Calculated properties

According to BLYP, cobalt monoboride (Pnma) (biaxially strained by -3% in the (010) plane) has a volume of 7.8 Å³/atom. Measurements on unstrained CoB (Pnma) find a volume of 7.86 Å³/atom (diffraction).
At the DFT (LDA) level, ScAl₂Ga₂N₅ (R3m) shows a volume of 11.3 Å³/atom.
According to PET-OMat-S (machine-learned potential), PdPtBr₆ (R-3) has a volume of 27.1 Å³/atom.
At the DFT (LDA) level, Y₃BiO (Pm-3m) shows a volume of 20.7 Å³/atom.
According to LDA+SOC, Ca₂AuAg (Fm-3m) has a volume of 22.1 Å³/atom.
According to DFT-PBEsol, half-Heusler LiZnAs (F-43m) has a volume of 17.0 Å³/atom.
According to SevenNet-0 (machine-learned potential), Ru₄NiPd₃P₄ (P-43m) has a volume of 14.4 Å³/atom.
At the PET-MAD-S 1.6 (machine-learned potential) level, Pb2Cd2S3Te (Cm) (+1.6% uniaxial strain along [010]) (remark: doubtful: the cells may differ in a second way, such as a distortion that only some of them made, so their differences needn't come from the stated change) shows a volume of 25.6 Å³/atom.
At the GFN1-xTB (tight binding) level, beta-elemental tin (I4₁/amd) (biaxially strained by -1.2% in the (100) plane) (remark: doubtful) shows a volume of 22.6 Å³/atom. Experiment gives unstrained Sn (I41/amd) a volume of 27.06 Å³/atom (298 K, diffraction).
At the SCAN level, MgAgPtZn (F-43m) shows a volume of 15.1 Å³/atom.
At the MACE-MPA-0 (machine-learned potential) level, Co₄Si (I4/m) ([001] axis strained uniaxially by -1.5%) shows a volume of 10.7 Å³/atom.
At the r2SCAN-L level, YPt₃Ga₄ (P4/mmm) shows a volume of 18.3 Å³/atom.
At the revM06 level, Al₄S₄TeSe (Imm2) shows a volume of 24.5 Å³/atom.
According to DFT-PBEsol, Ti₂Ag (I4/mmm) ([100] axis strained uniaxially by -1%) has a volume of 16.5 Å³/atom.
According to MACE-MPA-0+D3(BJ) (machine-learned potential), CsRb2ReO4 (I-4) (+0.8% biaxial strain in the (001) plane) has a volume of 22.1 Å³/atom.
At the r2SCAN+SOC level, Cs₂TlCl₃ (Immm) shows a volume of 39.4 Å³/atom.